TaNb2VO10 (space group Pm), ε_[100] = +0.75%, uniaxial by PBE+D3(BJ) => calculated minimum vertical band gap 2.089 eV
SrAl2ZrO6 (space group R32), pressure: 16 GPa by HSE06@PBE => calculated minimum vertical band gap 5.724 eV
strontium magnesium fluoride (space group Cmc21), (001) biaxial strain, ε = +1% by GGA-PBE => calculated minimum vertical band gap 6.724 eV
InGaC3N6 (space group R3c) by HSE06@PBE => calculated minimum vertical band gap 3.177 eV
GaAl2Sb3 (space group I-4m2) by HSE06@PBE => calculated minimum vertical band gap 1.314 eV
stannite Cu2CdGeSe4 (space group I-42m), -3.6% biaxial strain in the (001) plane by r2SCAN+D3(BJ) => calculated minimum vertical band gap 0.173 eV; vs measured: unstrained Cu2CdGeSe4 (α, stannite type, I-42m): band gap 1.29 eV
Ce2SrPbO6 (space group R3), (11-20) biaxial strain, ε = -3% by GGA-PBEsol => calculated minimum vertical band gap 1.944 eV
cadmium metastannate (space group R32), (11-20) biaxial strain, ε = +1.6% by PBE+D3(BJ) => calculated minimum vertical band gap 0.582 eV; vs measured: unstrained CdSnO3 (Pnma): band gap 3.0 eV (powder)
PbHgSe2 (space group P3m1) by HSE => calculated minimum vertical band gap 1.272 eV
rutile SnO2 (space group P42/mnm) by PBE+D3 => calculated minimum vertical band gap 1.013 eV; vs measured: band gap 3.7 eV (rutile)
GaAlAs2 (space group Cm) by PBE0@PBE => calculated minimum vertical band gap 2.301 eV
HfTi3O8 (space group Cm), +3.6% biaxial (001) strain at constant perpendicular cell length by HSE => calculated minimum vertical band gap 4.039 eV
TaNbO5 (space group Pmn21), +0.5% uniaxial strain along [010] by WC => calculated minimum vertical band gap 2.661 eV
Sr2BiNbO6 (space group I4/m), using the Ba2BiNbO6 cell parameters by mBJ => calculated minimum vertical band gap 2.819 eV
CuGaSSe (space group Cc), (001) biaxial strain, ε = +0.75% by HSE06+D3(BJ)-ATM => calculated minimum vertical band gap 1.497 eV; vs measured: unstrained CuGaSSe (I-42d): band gap 2.08 eV (experimental value quoted from Samanta)
BiSbTe3, isolated sheet, biaxial strain ε∥ = +1% by PBE0@PBE => calculated minimum vertical band gap 1.937 eV
BaTi2SnO6 (space group P4/mmm), using the PbTi2SnO6 cell parameters by HSE => calculated minimum vertical band gap 2.501 eV
MgCdGe2P4 (space group I-4), (001) biaxial strain, ε = -2.4% by revTPSS => calculated minimum vertical band gap 1.709 eV
CdSnS2 (space group R3m) by PBE0@PBE => calculated minimum vertical band gap 1.043 eV
sodium hydrosulfide (space group P21/m), strained +3.6% in shear between [001] and [010] by GGA-PBEsol => calculated minimum vertical band gap 3.107 eV
BaSrHf2O6 (space group Fm-3m), +3% biaxial (001) strain at constant perpendicular cell length by HSE06@PBE => calculated minimum vertical band gap 5.223 eV
lanthanum zirconate (space group Fd-3m), ε_[110] = -2%, uniaxial by GGA-PBEsol => calculated minimum vertical band gap 3.783 eV
Cs2PbF6 (space group Fm-3m), using the Cs2GeF6 cell parameters by HSE06@PBE => calculated minimum vertical band gap 5.534 eV
SnBi4Te7 (space group P-3m1), +3.6% biaxial (0001) strain at constant perpendicular cell length by HSE06@PBE (remark: doubtful: the step to a band edge, which was taken from another method's bands, may not hold here) => calculated minimum vertical band gap 0.516 eV